DFT results

Q: What does PBEsol give for CuBiO2 (Immm) (-1.5% biaxial strain in the (010) plane)?
A: The mean atomic volume is 15.9 Å^3/atom.

Task: estimate the PBE result for YTaO4 (P-4m2).
Answer: mean atomic volume 11.7 Å^3/atom
In the lab, YTaO4 (P2/c) shows a volume of 12.25 Å³/atom (diffraction).

Q: What does PET-MAD-S 1.6 (machine-learned potential) give for GaVS4 (Cmmm)?
A: The mean atomic volume is 18.9 Å^3/atom.

Task: estimate the SevenNet-l3i5 (machine-learned potential) result for Fe3Co4Ni (Amm2).
Answer: mean atomic volume 11.2 Å^3/atom

Q: What does LDA give for MoSeTe (P63mc) (-1.6% biaxial strain in the (0001) plane)?
A: The mean atomic volume is 21.1 Å^3/atom.

Q: What does PBEsol give for PtCoNi2Si4 (Pm)?
A: The mean atomic volume is 12.5 Å^3/atom.

Task: estimate the PBE+D3(BJ) result for beta-cristobalite-like carbon dioxide.
Answer: mean atomic volume 7.7 Å^3/atom
Experiment gives CO2 (Pa-3) a volume of 14.82 Å³/atom (150 K, diffraction).

Task: estimate the PET-OMAD-S (machine-learned potential) result for SrLaCuO4 (Cmmm) (-2.4% biaxial strain in the (001) plane).
Answer: mean atomic volume 12.8 Å^3/atom

Q: What does PET-OMat-S (machine-learned potential) give for zincblende indium phosphide (+2% biaxial strain in the (001) plane)?
A: The mean atomic volume is 26.9 Å^3/atom.
Measurements on unstrained InP (F-43m) find a volume of 25.27 Å³/atom (diffraction).

Task: estimate the r2SCAN result for Sc2AlY3N6 (P2/m).
Answer: mean atomic volume 12.6 Å^3/atom

Task: estimate the PBEsol result for cubic perovskite SrNbO3.
Answer: mean atomic volume 13.0 Å^3/atom
As measured, SrNbO3 (Pnma) has a volume of 13.07 Å³/atom (diffraction).

Task: estimate the revPBE result for sodium plumbite (Na2PbO2) (C2/c).
Answer: mean atomic volume 21.8 Å^3/atom

Q: What does PET-OMat-S (machine-learned potential) give for Fe4Co3Ni (I4/mmm)?
A: The mean atomic volume is 11.5 Å^3/atom.

Q: What does PBEsol give for orthorhombic magnesium silicon nitride (-3% biaxial strain in the (100) plane)?
A: The mean atomic volume is 10.3 Å^3/atom.

Q: What does PBE+D3(BJ) give for W2S3Se (P3m1) (at 3 GPa)?
A: The mean atomic volume is 17.2 Å^3/atom.

Task: estimate the PBEsol result for YRuB (P-62m).
Answer: mean atomic volume 14.5 Å^3/atom